First-principles data

- Mg2CdO3 (C2/m): HSE06@PBE calculated direct gap Eg,dir 3.932 eV
- InGaZnO4 (indium gallium zinc oxide) (R3m), uniaxial strain ε = -1.5% along [0001]: PET-OMAD-S (machine-learned potential) atomic volume 11.6 Å³/atom
- Pd3Zn3SnGe (Pm), (001) biaxial strain, ε = +2.4%: DFT (PBEsol) electronic DOS in a window of about ±0.2 eV centered on the Fermi energy 0.315 states/eV per atom, E(ε) − E(0) 6.689 meV atom⁻¹, mean in-plane stress σ∥ (positive = tensile) 2.959 GPa
- Nb2CN (P3m1), uniaxial strain ε = +3.6% along [1-100]: optB88-vdW calculated bandgap 0.00 eV
- GaAl5N3P3 (Cm), +1% equibiaxial strain in (001), other strain components zero: DFT (PBEsol) E(ε) − E(0) 2.272 meV atom⁻¹, mean in-plane stress σ∥ (positive = tensile) 2.498 GPa
- CrVO3 (R-3): RPBE (remark: doubtful: it includes the strain energy of another functional's geometry) formation energy from the elements -2.05 eV/atom
- delta-tungsten mononitride (P-6m2), fixed WC cell: DFT (PBEsol) electronic DOS in a window of about ±0.2 eV centered on the Fermi energy 0.499 states/eV per atom, average vF 7.060 10⁵ m/s
- ZrP2S6 (Fdd2): MACE-MPA-0 (machine-learned potential) (remark: without LO-TO splitting) highest optical phonon frequency at Γ 544 cm-1
- Cu4Al3 (C2/m), (001) biaxial strain, ε = -1%: r2SCAN meta-GGA atomic volume 12.7 Å³/atom
- α-potassium acid fluoride, +1.5% strain along the [110] axis, no transverse cell relaxation: DFT (PBEsol) lowest zone-center optical phonon frequency (negative if imaginary) 101.8 cm-1, orientationally averaged electronic relative permittivity εr,∞ 1.928, zero-frequency electronic refractive index (directional average) 1.389 [measured: unstrained KHF2 (I4/mcm): refractive index = 1.327 (at 589 nm, least principal value)]
- InAl2P3 (Imm2), fixed InGa2P3 cell: DFT (PBEsol) mean nearest-neighbour distance 2.383 Å, ⟨dNN⟩ (Al site, 4-fold coordination) 2.366 Å
- TaAl5 (P6_322): RPBE atomic volume 16.7 Å³/atom
- Ga3Al2N5 (R3m): HSE06 hybrid DFT calculated direct gap Eg,dir 3.641 eV [measured: Al0.4Ga0.6N (alloy, wurtzite, P63mc): band gap = 4.22 eV (film, 295 K, optical transmission)]
- Rb2Sn2Cl3I3 (Pmmm), P = 0.5 GPa: PET-OMat-S (machine-learned potential) atomic volume 41.2 Å³/atom
- SrCaPCl (Pmmm), fixed SrCaPBr cell: DFT (PBEsol) (remark: without LO-TO splitting) highest optical phonon frequency at Γ 215 cm-1
- FeVO4 (iron orthovanadate) (Cmmm): MACE-MPA-0 (machine-learned potential) compression modulus 165 GPa [measured: FeVO4 (P2/c): bulk modulus = 174 GPa (high-pressure powder XRD)]
- Pb2ZrRuO6 (Amm2): DFT (PBEsol) D_calc 8.757 g cm⁻³, mean nearest-neighbour distance 2.082 Å, cell parameter a 8.129 Å, unit cell dimension b 5.707 Å, unit-cell edge length c 5.744 Å, ⟨dNN⟩ (Ru site, 6-fold coordination) 2.010 Å
- MgZn2Te3 (P6_3mc), fixed CdZn2Te3 cell: r2SCAN meta-GGA (remark: without LO-TO splitting) highest optical phonon frequency at Γ 289 cm-1
- TiCO4 (P63mc): DFT (PBE) (remark: doubtful: it includes the strain energy of another functional's geometry) formation energy from the elements -1.96 eV/atom
- Pb5C4Ge (R3m): PET-MAD-S 1.6 (machine-learned potential) lowest zone-center optical phonon frequency (negative if imaginary) 23.57 cm-1
- Ru6Ir (P-3m1), (10-10) biaxial strain, ε = +0.8%: GFN1-xTB (tight binding) atomic volume 14.4 Å³/atom
- Pb3Nb2SnO9 (Cm): SCAN (remark: doubtful) mh* (harmonic average over directions) 2.684 m_0
- Pd2AgBi (Fm-3m): PET-OMAD-S (machine-learned potential) compression modulus 124 GPa
- Ge3Si3N8 (C2), uniaxial strain ε = -0.5% along [100]: DFT (PBE) cell parameter a 9.384 Å, unit cell dimension b 6.704 Å, unit-cell edge length c 6.603 Å, D_calc 4.626 g cm⁻³, mean nearest-neighbour distance 1.771 Å, minimum first-shell distance around Ge 1.847 Å